Calculated properties

* monoclinic tin cadmium mercury selenide Sn2CdHgSe4 (P2/m, no. 10): r2SCAN E_form -0.35 eV per atom
* Na4UO5 (I4/m): LDA (remark: doubtful: it includes the strain energy of another functional's geometry) E_form -2.60 eV per atom; vs experiment: formation enthalpy = -2457 kJ/mol (298.15 K)
* trigonal intermetallic Co7Ni2 (P-31m, no. 162): HSE06 E_form -0.17 eV per atom
* trigonal magnesium niobium oxide Mg4Nb2O9 (P321, no. 150), P321 order with 8% unlike pairs: PBEsol E_form -2.70 eV per atom; vs experiment: Mg4Nb2O9 (P-3c1): formation enthalpy = -4424 kJ/mol, or -3.057 eV/atom (powder, DSC heat of reaction of MgO with Nb2O5)
* trigonal Ru5Ni2Si2Ge2 (P3m1, no. 156): r2SCAN (remark: doubtful: it includes the strain energy of another functional's geometry) E_form -0.21 eV per atom
* orthorhombic intermetallic TiWCu2Rh2 (Imm2, no. 44): TM (remark: doubtful: it includes the strain energy of another functional's geometry) E_form 0.00 eV per atom
* cubic Rb2KNF6 (Fm-3m, no. 225): LDA E_form -1.83 eV per atom
* tetragonal nickel lithium zinc germanide Ni8Li3ZnGe4 (I4/mmm, no. 139): MACE-MPA-0 (machine-learned potential) E_form -0.20 eV per atom
* tetragonal intermetallic Ca5Au4Mg (P4/mmm, no. 123): HSE06 (remark: doubtful: it includes the strain energy of another functional's geometry) E_form -0.59 eV per atom
* monoclinic niobium cobalt antimonide Nb2CoSb (P21/m, no. 11): optPBE-vdW E_form -0.09 eV per atom
* monoclinic gallium aluminum oxide GaAlO3 (P2/m, no. 10): GAM E_form -2.03 eV per atom
* orthorhombic Ba4SrCaN2Bi2 (Cmmm, no. 65): r2SCAN E_form -1.01 eV per atom
* cubic intermetallic Hf3Ir (Pm-3n, no. 223): r2SCAN E_form -0.48 eV per atom
* trigonal SiSb4Se7 (P-3m1, no. 164): optB88-vdW E_form -0.25 eV per atom
* monoclinic potassium sodium uranium chloride KNaUCl6 (Cm, no. 8): PBEsol E_form -1.78 eV per atom; vs experiment: KNaUCl6 (phase not stated): formation enthalpy = -452 kcal/mol (298 K)
* triclinic C8H6N2O2Te4 (P-1, no. 2): r2SCAN+D3(BJ) E_form 0.00 eV per atom